Calculated properties

SrAg2PbCl6 (strontium silver lead chloride) (space group R-3), -0.75% uniaxial strain along [1-100] by MN12-SX => calculated smallest direct gap 4.772 eV
Ag4CuAu3Sb4 (silver copper gold antimonide) (space group I-42m) by PBEsol => formation energy 0.03 eV per atom
Be2HgSSe2 (space group P3m1) by HSE06 => volume 19.7 Å³ per atom
Sn3PbSi2 (tin lead silicide) (space group Imm2), +3.6% biaxial strain in the (100) plane by r2SCAN (remark: without LO-TO splitting) => highest zone-center phonon frequency 309 cm⁻¹
TiNbTaC3 (space group Imm2) by PBEsol => bulk modulus 311 GPa
RhCuTe4 (space group P2/m), +1.6% uniaxial strain along [100] by r2SCAN => density of states within about 0.2 eV of the Fermi level 0.286 states/eV per atom, energy relative to the unstrained cell 0.915 meV/atom, uniaxial stress, positive in tension 0.765 GPa
SrLaAu2P2 (space group P-3m1) by vdW-DF3-opt2 => volume 22.6 Å³ per atom
Zn4Ca4S5Se3 (space group P3m1) by r2SCAN => mean electron effective mass 0.27 electron masses
Rb2GaH5 (rubidium gallium hydride) (space group I4mm) by r2SCAN => lowest optical phonon at the zone centre (negative if imaginary) -310.7 cm⁻¹, mean electronic relative permittivity 2.817, long-wavelength refractive index (mean over directions) 1.678
barium yttrium oxide (BaY2O4) (space group Cmcm) by r2SCAN => volume 15.8 Å³ per atom
GaInSe2I2 (space group Cm), -1.5% biaxial strain in the (010) plane by r²SCAN+D3(BJ) => lowest optical phonon at the zone centre (negative if imaginary) 29.91 cm⁻¹
Zn2Mg2STe3 (space group Pm) by M06-SX => calculated band gap 1.62 eV
SnSi2Ge3 (space group Imm2) by HSE06 => volume 23.5 Å³ per atom
chalcopyrite FeAgSe2 by HSE06 => formation energy -0.41 eV per atom
MgZnRh2N2 (space group P4/mmm) by HSE06 (remark: without LO-TO splitting) => highest zone-center phonon frequency 750 cm⁻¹
Au2SrBa3O4I2 (space group Cm) by HSEsol => calculated band gap 3.36 eV
In2AlGaTe4 (indium aluminum gallium telluride) (space group C2) by r2SCAN => volume 35.5 Å³ per atom
Fe-Al-Ga compound Fe2Al3Ga (space group C2), -0.5% biaxial strain in the (001) plane by r2SCAN => volume 12.5 Å³ per atom
GaV2C MAX phase, +3.6% uniaxial strain along [11-20], other dimensions held by LDA => density of states within about 0.2 eV of the Fermi level 0.564 states/eV per atom, energy relative to the unstrained cell 16.10 meV/atom, uniaxial stress, positive in tension 12.19 GPa
barium metaniobate (BaNb2O6) (space group C2/m), -2.4% uniaxial strain along [001] by GW (G0W0@r²SCAN) => calculated smallest direct gap 5.543 eV [observed: unstrained BaNb2O6 (C2221): band gap 3.84 eV (powder, diffuse reflectance)]
Hg2Pb2Se3Te (space group R3m) by r2SCAN => mean electron effective mass 0.15 electron masses
Ru-Pt compound RuPt3 (space group Pm-3m) by PBEsol => longitudinal speed of sound in a polycrystal 4.880 km/s, transverse speed of sound in a polycrystal 2.494 km/s, elastic Debye temperature 340.5 K
Ba2CaNbO6 (barium calcium niobium oxide) (space group C2/m), -3% uniaxial strain along [100] by HISS => density of states within about 0.2 eV of the Fermi level 0.539 states/eV per atom, energy relative to the unstrained cell 2.387 meV/atom, uniaxial stress, positive in tension -3.108 GPa
BaGeF4 (space group Amm2) by PET-MAD-S 1.6 (machine-learned potential) => lowest optical phonon at the zone centre (negative if imaginary) 79.63 cm⁻¹
V2TaSi2 (vanadium tantalum silicide) (space group P4/mbm) by MACE-MPA-0 (machine-learned potential) => lowest optical phonon at the zone centre (negative if imaginary) 98.93 cm⁻¹
HgZnSe2 (mercury zinc selenide) (space group P-4m2), at 6 GPa by TASK => calculated band gap 1.26 eV
Hg3MgSSe2Te (space group Cm), +2.4% biaxial strain in the (100) plane by PBEsol (remark: without LO-TO splitting) => highest zone-center phonon frequency 300 cm⁻¹
Sc3InAl2N6 (scandium indium aluminum nitride) (space group P3m1) by TASK => mean electron effective mass 0.50 electron masses
Ta-Mn compound Ta2Mn (space group P2_1/m) by r2SCAN => volume 15.6 Å³ per atom
RbYTe2 (rubidium yttrium telluride) (space group R-3m) by PBEsol => elastic Debye temperature 189.9 K
BaSc2O2 (barium scandium oxide) (space group I4/mmm) by PBEsol => lowest optical phonon at the zone centre (negative if imaginary) 44.53 cm⁻¹
Y2CrN (yttrium chromium nitride) (space group R-3m), +3% biaxial strain in the (0001) plane by HSE06 => volume 21.8 Å³ per atom